{"compound": "FeCo3", "space_group": "Pm-3m", "method": "r2SCAN", "V/N [Å³ per atom]": 11.1}
{"compound": "NbAs2", "space_group": "C2/m", "method": "PBEsol", "V/N [Å³ per atom]": 17.7, "experimental value": "volume 18.01 Å³/atom (295 K, diffraction)"}
{"compound": "BiPd", "space_group": "Cmc2_1", "system": "(100) biaxial strain, ε = -1.6%", "method": "SevenNet-l3i5 (machine-learned potential)", "V/N [Å³ per atom]": 21.9, "experimental value": "unstrained BiPd (Cmc21): volume 20.90 Å³/atom (diffraction)"}
{"compound": "VMnAlC", "space_group": "P-6m2", "method": "PBE", "V/N [Å³ per atom]": 11.5}
{"compound": "cubic BaFeO3", "method": "r2SCAN", "V/N [Å³ per atom]": 12.2, "experimental value": "BaFeO3 (R3m): volume 13.08 Å³/atom (293 K, diffraction)"}
{"compound": "BaAu4Bi2", "space_group": "R-3m", "method": "PET-MAD-S 1.6 (machine-learned potential)", "V/N [Å³ per atom]": 26.5}
{"compound": "BaSrTiSnO6", "space_group": "Pmmm", "system": "at 2.5 GPa", "method": "r2SCAN", "V/N [Å³ per atom]": 12.9}
{"compound": "SnSiGe2", "space_group": "Pm", "system": "uniaxial [001] strain of +2%", "method": "PET-OMAD-S (machine-learned potential)", "V/N [Å³ per atom]": 24.8}